Simulation summary

Ba2CuMgMo2F14 (C2/c) by HSE06 => computed least direct gap 2.38 eV
Mg2NbN3 (C2/m, monoclinic) by HSE06 => computed least direct gap 2.17 eV, computed band gap with spin-orbit coupling 1.77 eV
Rb2PuO5 (P4/mmm, tetragonal) by HSE06 => computed least direct gap 2.36 eV
FeSe4O10 (Pnc2) by r2SCAN+U => computed least direct gap 0.24 eV
Ca2InVO6 (P2_1/c, monoclinic) by HSE06 => computed least direct gap 3.39 eV, computed band gap with spin-orbit coupling 3.31 eV
CrV5(PO4)6 (P1, triclinic) by HSE06 => computed least direct gap 1.91 eV
barium tartrate (C4H4BaO6) (P2_1/c, monoclinic) by HSE06 => computed least direct gap 6.39 eV, computed band gap with spin-orbit coupling 6.36 eV
LiHoW2O8 (P2/c, monoclinic) by HSE06 (remark: 4f levels left out) => computed least direct gap 5.23 eV, computed band gap with spin-orbit coupling 5.06 eV, computed least direct gap with spin-orbit coupling 5.19 eV
Ac2O2(CO3) (Cmcm, orthorhombic) by HSE06 => computed least direct gap 5.47 eV, computed band gap with spin-orbit coupling 5.20 eV, computed least direct gap with spin-orbit coupling 5.38 eV
Ag2MgSnTe4 (I-4) by GW (G₀W₀@r2SCAN) => computed least direct gap 1.19 eV, quasiparticle weight at valence top 0.74, quasiparticle weight at conduction bottom 0.76, computed band gap with spin-orbit coupling 1.01 eV, computed least direct gap with spin-orbit coupling 1.01 eV
ScNb3(PO4)6 (R3) by HSE06 => computed least direct gap 4.59 eV, computed band gap with spin-orbit coupling 4.56 eV
Tl3AgCr4O14 (C2/c, monoclinic) by HSE06 => computed least direct gap 2.86 eV, computed band gap with spin-orbit coupling 2.81 eV, computed least direct gap with spin-orbit coupling 2.82 eV
Ca3IrO6 (R-3, rhombohedral) by GW (G₀W₀@r2SCAN) => computed least direct gap 2.18 eV, distance between the two spins' valence tops 0.10 eV, distance between the two spins' conduction bottoms 0.09 eV, quasiparticle weight at valence top 0.70, quasiparticle weight at conduction bottom 0.71
K3La2PrS6 (C2/m, monoclinic) by HSE06 (remark: 4f levels left out) => computed least direct gap 3.48 eV
HgHfS2 (P3m1) by HSE06 => computed least direct gap 0.61 eV, computed band gap with spin-orbit coupling 0.31 eV, computed least direct gap with spin-orbit coupling 0.61 eV
BiSc2RuO8 (Cmmm, orthorhombic) by r2SCAN => computed least direct gap 0.41 eV, computed band gap with spin-orbit coupling 0.34 eV
chromium(III) sulfide (Cr2S3) (R-3m, rhombohedral) by r2SCAN+rVV10 => computed least direct gap 1.45 eV; vs experiment: Cr2S3 (R-3): band gap 0.98 eV (powder, UV-Vis absorption)
pseudo-scheelite cesium perrhenate by HSE06 => computed least direct gap 6.06 eV, computed band gap with spin-orbit coupling 6.01 eV, computed least direct gap with spin-orbit coupling 6.04 eV
Ba5V5O14 (C2, monoclinic) by HSE06 => computed least direct gap 1.98 eV
titanium dichloride (TiCl2) (Pc, monoclinic) by HSE06 => computed least direct gap 1.91 eV
FeCl2F (Pnna, orthorhombic) by HSE06 => computed least direct gap 2.74 eV
CuZnPtO4 (Imma, orthorhombic) by HSE06 => computed least direct gap 2.89 eV, computed band gap with spin-orbit coupling 2.93 eV
scandium(III) selenide (Sc2Se3) (C2/m, monoclinic) by HSE06 => computed least direct gap 2.16 eV, computed band gap with spin-orbit coupling 1.24 eV, computed least direct gap with spin-orbit coupling 2.14 eV; vs experiment: Sc2Se3 (Fddd): band gap 2.13 eV
TiGeO4 (Cmmm, orthorhombic) by HSE06 => computed least direct gap 2.90 eV, computed band gap with spin-orbit coupling 2.90 eV
LiMgBeH5 (C2/c) by r2SCAN => computed least direct gap 4.94 eV
ordered GeSe1.5S0.5 (Cm, monoclinic) by GW (G₀W₀@r2SCAN) => computed least direct gap 2.78 eV, quasiparticle weight at valence top 0.76, quasiparticle weight at conduction bottom 0.79, computed band gap with spin-orbit coupling 2.62 eV, computed least direct gap with spin-orbit coupling 2.78 eV
C10H12S4 (P-1) by HSE06 => computed least direct gap 2.94 eV, computed band gap with spin-orbit coupling 2.94 eV
Sr3SnCl8 (I4/mmm, tetragonal) by HSE06 => computed least direct gap 5.06 eV, computed band gap with spin-orbit coupling 4.54 eV, computed least direct gap with spin-orbit coupling 4.95 eV
Lu2Ge2O7 (C2/m) by GW (G₀W₀@r2SCAN) => computed least direct gap 6.66 eV, quasiparticle weight at valence top 0.79, quasiparticle weight at conduction bottom 0.85, computed band gap with spin-orbit coupling 6.52 eV, computed least direct gap with spin-orbit coupling 6.55 eV
Ca2Os2O7 (C2) by HSE06 => computed least direct gap 1.67 eV; vs experiment: Ca2Os2O7 (weberite, orthorhombic, Imma): band gap 0.24 eV (20 K, optical reflectance)
ThCr2Si2-type BaZn2As2 by GW (G₀W₀@HSE06) => computed least direct gap 1.14 eV, quasiparticle weight at valence top 0.78, quasiparticle weight at conduction bottom 0.80
Ra2PbTeO6 (Fm-3m, cubic) by HSE06 => computed least direct gap 4.02 eV, computed band gap with spin-orbit coupling 2.59 eV, computed least direct gap with spin-orbit coupling 3.85 eV